When Lu₂MgO₄ [Pbam, no. 55] is calculated with HSE06, the V/N is 11.7 A^3/atom.
We ran r²SCAN on Ag₃PO₄ [R3c, no. 161] and found that its E_f is -1.22 eV/atom. As measured, Ag3PO4 (cubic, P-43n) has a formation enthalpy of -990 kJ/mol (298 K).
When NaHSO₄ [P1, no. 1] is calculated with r²SCAN, the V/N is 11.3 A^3/atom.
When NaBiS₂ [R-3m, no. 166] is calculated with PBE, the volumetric mass density is 5.02 g/cm3 and the cohesion energy is 3.19 eV/atom.
When TiP₂ [Pnma, no. 62] is calculated with PBEsol, the volumetric mass density is 4.43 g/cm3 and the DOS(E_F) is 0.23 per eV per atom. Measurements on TiP2 (phase not stated) find a density of 4.272 g/cm³ (X-ray).
We ran HSEsol on AgSnSe₂ [I4₁/amd, no. 141] and found that its net magnetization is 0.00 μB per atom.
When K₂LiBe₃P₃ [P2₁/m, no. 11] is calculated with a learned potential, on a structure that the potential relaxed and DFT didn't, the MLIP-relaxed volume (no DFT relaxation) is 18.55 A^3/atom, the ΔE_f with both energy and relaxation from an ML potential instead of DFT is -0.528 eV/atom and the ΔE_MLIP vs. competing phases (MLIP-relaxed, not DFT-relaxed) is 74 meV atom⁻¹.
When Co₃Be₄As [R-3m, no. 166] (no spin) is calculated with r²SCAN, the V/N is 9.3 A^3/atom.
We ran r2SCAN+rVV10 with independent particles and HSE06's gap, at long wavelengths on Y₂Te₃ [Pnma, no. 62] (gap: HSE06, wavelength: 589, thickness: 500) and found that its static refractive index in the independent-particle approximation is 3.27 and its static birefringence Δn (IPA) is 0.110.
We ran HSE06 on NaSr₂AuO₄ [P4/mmm, no. 123] and found that its calculated smallest valence-to-conduction band separation at the same k-point is 3.14 eV.
When Hf₃Ni₃Sb₄ [R3m, no. 160] is calculated with r2SCAN+rVV10, the volumetric mass density is 9.30 g/cm3, the formation energy with respect to competing phases is 107 meV atom⁻¹, the cohesion energy is 5.14 eV/atom and the DOS(E_F) is 0.30 per eV per atom.
We ran r²SCAN on D019 Fe₃Ga [P6₃/mmc, no. 194] and found that its largest site-resolved magnetic moment is 2.61 μB, its μ_0M is 1.76 T, its abs(P(E_F)) is 22 % and its energy change from FM to the most stable non-FM ordering is 60.7 meV per magnetic atom. As measured, Fe3Ga (Fm-3m) has an ordered moment of 1.5 μB (for Fe, 298 K, site A).
When Na3AlAs2 [Ibam] is calculated with r²SCAN, the calculated band-gap energy is 1.50 eV.
When La12Ni5Sn2 [Imm2] is calculated with r²SCAN, the V/N is 29.3 A^3/atom.
We ran r2SCAN+rVV10 on RbInBr₄ [I4₁/a, no. 88] and found that its volumetric mass density is 3.93 g/cm3, its formation energy with respect to competing phases is 20 meV atom⁻¹ and its cohesion energy is 2.92 eV/atom.
We ran r²SCAN on FeNiB₂ [I4₁md, no. 109] and found that its V/N is 8.0 A^3/atom.
When LaSc₂AcO₆ [Pmc2₁, no. 26] is calculated with PBE, the volumetric mass density is 6.62 g/cm3, the formation energy with respect to competing phases is 4 meV atom⁻¹ and the cohesion energy is 6.99 eV/atom.
We ran r²SCAN on SrCrSiO₄ [C2/c, no. 15] and found that its E_f is -2.83 eV/atom.
We ran HSEsol on monoclinic Cu₂SiS₃ and found that its calculated smallest valence-to-conduction band separation at the same k-point is 2.57 eV, its volumetric mass density is 4.04 g/cm3 and its formation energy with respect to competing phases is -38 meV atom⁻¹. As measured, Cu2SiS3 (Cc) has a band gap of 2.56 eV (powder) and a density of 3.63 g/cm³ (low-temperature).
We ran r2SCAN+rVV10 on BrF2 [C2] and found that its volumetric mass density is 3.40 g/cm3, its formation energy with respect to competing phases is 60 meV atom⁻¹ and its cohesion energy is 1.88 eV/atom.
When ZnTiN₂ [P6₃mc, no. 186] is calculated with HSE06, the net magnetization is 0.00 μB per atom.
We ran r2SCAN+rVV10 on BaIr₂As₂ [P3₂21, no. 154] and found that its net magnetization is 0.00 μB per atom.
We ran r²SCAN on Ag₂PdCl₆ [P-31m, no. 162] and found that its calculated band-gap energy is 0.38 eV.
We ran r²SCAN on LiCaP [F-43m] and found that its E_f is -0.94 eV/atom.
We ran r²SCAN on Li4Mg3Hg2 [R3] and found that its E_f is -0.21 eV/atom.
We ran r²SCAN on SrCrO₂ [P4/mmm, no. 123] and found that its net magnetization is 0.00 μB per atom.
When SrNi(CN)₄ [C2/m, no. 12] is calculated with r²SCAN, the V/N is 17.7 A^3/atom.
We ran r²SCAN on Li₅ON [R-3m, no. 166] and found that its E_f is -1.08 eV/atom.
When Tb₂Pd₇Au₇ [P222, no. 16] is calculated with r²SCAN, the volumetric mass density is 14.76 g/cm3, the formation energy with respect to competing phases is 48 meV atom⁻¹ and the DOS(E_F) is 0.38 per eV per atom.
We ran r²SCAN on Y3Sc2Al5B20 [C2/m] and found that its net magnetization is 0.00 μB per atom.
When Fr₂PdBr₂Cl₂ [Cmce, no. 64] is calculated with r2SCAN+rVV10, the volumetric mass density is 5.31 g/cm3 and the formation energy with respect to competing phases is -18 meV atom⁻¹.
We ran r²SCAN on Th₂Fe₁₁Co₆ [R-3m, no. 166] and found that its largest site-resolved magnetic moment is 2.96 μB, its μ_0M is 1.69 T, its abs(P(E_F)) is 41 % and its energy change from FM to the most stable non-FM ordering is 132 meV per magnetic atom.